Q: What does r2SCAN+rVV10 give for the (211) surface of AgCuInAlTe4 (I-4) (remark: may be polar)?
A: The surface energy is 0.58 J/m2.

Q: What does DFT-r2SCAN give for the (01-12) facet of Sc8Ti9TaB36 (No. 166)?
A: The surface energy is 2.88 J/m2.

Task: estimate the DFT-HSE06 result for Mg2GeSiN4 (Pmn21).
Answer: calculated band gap 3.97 eV

Q: What does DFT-r2SCAN give for the (110) surface of HgZn26O27 (F-43m)?
A: The surface energy is 1.10 J/m2.

Task: estimate the r2SCAN+rVV10 result for HfP2O6F2 (P-3m1).
Answer: shear modulus 34 GPa and Young's modulus 79 GPa

Q: What does DFT-HSE06 give for NaTlNiF6 (No. 163)?
A: The volume is 14.3 Å³/atom.

Task: estimate the DFT-r2SCAN result for the (331) facet of zirconium dialuminide (No. 227).
Answer: surface energy 1.89 J/m2

Q: What does DFT-r2SCAN give for K8Pb3ZnCl16 (No. 12)?
A: The electronic permittivity by r2SCAN is 2.86.

Task: estimate the RPA, on RPBE's structures result for the (010) facet of NiAuSb4 (No. 14) (sites: 1).
Answer: adsorption energy of Cl in the RPA -0.29 eV

Task: estimate the r2SCAN+rVV10 result for the (102) facet of AgCu2PTe4 (No. 121).
Answer: work function 5.28 eV

Q: What does DFT-r2SCAN give for the (0001) facet of Ni3GaSn2 (No. 191) (no spin)?
A: The surface energy is 1.18 J/m2.

Q: What does DFT-r2SCAN give for the (013) facet of Ho3Te2 (No. 62)?
A: The work function is 3.12 eV.

Task: estimate the DFT-r2SCAN result for Sc2V3O8 (No. 12).
Answer: bulk modulus 145 GPa

Task: estimate the G0W0 with spin-orbit coupling result for In2Ti2O7 (C2/m).
Answer: calculated band gap 5.22 eV

Task: estimate the r2SCAN+rVV10 result for the (130) facet of post-perovskite calcium tin oxide.
Answer: semilocal electron affinity 2.07 eV and semilocal ionisation energy 5.43 eV
As measured, CaSnO3 (Pnma) has an ionisation energy of 8.207 eV (film, 17 nm, in situ UPS).

Q: What does r2SCAN+rVV10 give for the (101) facet of tetraphosphorus tetrasulfide (No. 14)?
A: The surface energy is 0.18 J/m2.

Q: What does DFT-r2SCAN give for Pt2Ge3 (No. 62)?
A: The formation energy is -0.41 eV/atom.

Q: What does r2SCAN+rVV10 give for Sn3Sb4 (No. 166)?
A: The density is 6.87 g/cm³, the energy above competing phases is 16 meV/atom, the cohesive energy is 3.08 eV/atom and the states at Fermi level is 0.35 per eV per atom.

Task: estimate the the study of adsorption in HSE06 (starting from r2SCAN's structures) result for the (010) facet of Ag2CdSiSeS3 (No. 8).
Answer: adsorption energy of H by HSE06 1.14 eV

Q: What does DFT-r2SCAN give for iron diboride (No. 62)?
A: The formation energy is -0.14 eV/atom.

Task: estimate the DFT-r2SCAN result for Ta5Co (No. 12) (no spin).
Answer: formation energy 0.00 eV/atom

Q: What does DFT-r2SCAN give for BaSr2O3 (No. 164) (gap: HSE06, wavelength: 589, thickness: 500)?
A: The calculated Kane energy of the transition across the least direct gap is 1.28 eV.

Q: What does the study of a defect in HSE06 (with r2SCAN+rVV10's lattice and size correction) give for As on Ge's site in GeSeS (P21/c)?
A: The defect's donor level by HSE06, below the conduction-band bottom is 1.33 eV, the defect's acceptor level by HSE06, above the valence-band top is 1.77 eV and the defect's deepest level by HSE06, from the nearer band edge is 1.33 eV.

Task: estimate the DFT-HSE06 result for C4H6O2N4 (No. 63).
Answer: calculated band gap 6.43 eV